Cu5Mn2(PO4)4(OH)2 (P-1): theory against experiment

Volume. Measurements give 10.56 Å³/atom (diffraction). Calculations give 10.57 Å³/atom with r2SCAN+U.